Calculated properties

Measurements on unstrained PtS (P42/mmc) find a volume of 18.36 Å³/atom (diffraction). DFT (LDA) predicts that PtS [P42/mmc] (+1.5% biaxial strain in the (001) plane) has a volume of 18.3 Å³ per atom.
DFT-r2SCAN gives CuNi2AuIn2 [Cmmm] (uniaxial strain ∥ [001]: -3%) an a of 5.800 Å, a lattice constant b of 8.338 Å, a c-axis lattice parameter of 4.250 Å, a calculated density of 9.817 g cm⁻³, a ⟨dNN⟩ of 2.553 Å and a shortest Au–neighbor distance in the first coordination shell of 2.539 Å.